DFT results

With our DFT code (PBEsol), we obtain for SiO2: α-quartz with 3 O added, in charge state −2, structure 66cfc3 an energy from the start of -0.79 eV.
Calculations on the (111) surface of BaPb3 (space group Pm-3m) with DFT-PBE yield a work function of 3.0 eV.
With VASP (PBEsol with hybrid band edges), we obtain for SnSe, doped with 10^18.5 cm⁻³ Na and 10^19.4 cm⁻³ Pb, grown at 300 °C with anion share 1 a log10 of the holes per cm³ of 18.51, an acceptor level of 0.00163 eV and a supersaturation of -0.204 eV.
Calculations on InPtCa2 (space group Fm-3m, no. 225) with DFT-PBE yield a calculated band gap of 0.0 eV.
Calculations on the WC electrode on the HfO2/SiO2 bilayer (2 nm/0.4 nm) with 3 N at the O plane and 1 Sc at the cap plane with Tsu-Esaki tunnelling with the PBEsol/HSE06 barrier and PBEsol band mass yield a log10 of the gate leakage of -3.33 A/cm².
Calculations on the (10-2) surface plane of CeP2 (space group P21/c, no. 14) with r2SCAN+rVV10 yield a surface energy of 1.0 J/m2.
With DFT-r2SCAN, we obtain for the (100) surface of DyLuS3 (space group Pnma) a surface energy of 0.7 J/m2.
With DFT-r2SCAN, we obtain for ordered K0.25Li0.75NbO2 (space group P-3m1, no. 164) a calculated least direct gap of 1.80 eV.
With DFT-r2SCAN, we obtain for HfGeTe (space group P4/nmm) a volume of 21 Å³/atom. Experiment gives HfGeTe (P4/nmm) a volume of 21.22 Å³/atom (diffraction).
With DFT-r2SCAN, we obtain for the (0001) surface plane of Bi2GeTe4 (space group R-3m, no. 166) a surface energy of 0.0 J/m2.
With DFT-r2SCAN, we obtain for CdCuHf2 (space group P4mm, no. 99) a volume of 19 Å³/atom.
With VASP (RPBE), we obtain for the +2% strained Ni3Pd/Ni(111) surface at 50 °C a lowest exchange energy with the second layer of 0.56 eV, a CO adsorption energy of -1.38 eV, a C-O stretch of atop CO of 2037 cm⁻¹ and a CO coverage of 0.50 ML.
With DFT-r2SCAN, we obtain for MoB2P4 (space group P63mc) an energy of formation of -0.5 eV/atom.
Calculations on the (11-20) surface plane of AlNiLa (space group P-62m, no. 189) (no spin) with DFT-r2SCAN yield a surface energy of 1.1 J/m2.
With DFT-r2SCAN, we obtain for VRhO4 (space group Cmcm, no. 63) a density of 5.02 g/cm³ and a cohesive energy of 5.44 eV/atom.
With DFT-r2SCAN, we obtain for Li2TeO4 (space group P21/c, no. 14) a volume of 10 Å³/atom. In the lab, Li2TeO4 (P4122) shows a volume of 10.82 Å³/atom (diffraction).